DFT results

| Crystal | Space group | Functional | Result | expt. |
|---|---|---|---|---|
| Zr2WRe3 | P63/mmc, no. 194 | DFT-PBE | incompressibility 242 GPa | - |
| Chevrel-phase Mo3S4 | - | DFT-r2SCAN | V/N 19.3 Å³/atom | volume 18.99 Å³/atom (diffraction) |
| β-lead tellurite | - | DFT-HSE06 | calculated smallest direct gap 4.14 eV | - |
| CaNi2GaO6 | C2, no. 5 | r2SCAN+rVV10 | V/N 11.4 Å³/atom | - |
| Ta3Re | Fm-3m, no. 225 | DFT-r2SCAN | magnetization M 0.00 μB per atom | - |
| BaGd2Te4 | Pnma, no. 62 | r2SCAN+rVV10 | volumetric mass density 6.35 g/cm³; energy relative to competing phases -37 meV per atom; cohesive energy 4.79 eV atom⁻¹ | - |
| CrF3 | Fd-3m | r2SCAN+U | maximum on-site magnetic moment 2.40 Bohr magnetons; saturation magnetisation μ_0M_s 0.00 T; energy of the lowest non-ferromagnetic order relative to the ferromagnetic state -8 meV per magnetic atom | CrF3 (R-3c): ordered moment 3 μB (for Cr, 4.2 K) |
| Ca2In | Pnma | DFT-PBE | magnetization M 0.00 μB per atom | - |
| KTl2O2F3 | R-3m, no. 166 | DFT-HSE06 | calculated smallest direct gap 1.71 eV | - |
| SbF3 (antimony trifluoride) | R3m, no. 160 | r2SCAN+rVV10 | V/N 15.8 Å³/atom | SbF3 (Ama2): volume 16.76 Å³/atom (diffraction) |
| NaBiTc2O6 | R3, no. 146 | r2SCAN+rVV10 | E_f -1.66 eV atom⁻¹ | - |
| Co2PtS3 | P-4m2, no. 115 | r2SCAN+rVV10 | magnetization M 0.00 μB per atom | - |
| CuRuO3 | Im-3 | DFT-r2SCAN | maximum on-site magnetic moment 1.02 Bohr magnetons; saturation magnetisation μ_0M_s 0.35 T; Fermi-level spin polarization magnitude 100 % | - |
| La2Ag2O5 | Pbam, no. 55 | DFT-r2SCAN | magnetization M 0.00 μB per atom | - |
| Cs7I6 | R-3 | DFT-r2SCAN | V/N 63.4 Å³/atom | - |
| RbPdCrF6 | P4/nmm, no. 129 | r2SCAN+U | E_f -2.50 eV atom⁻¹ | - |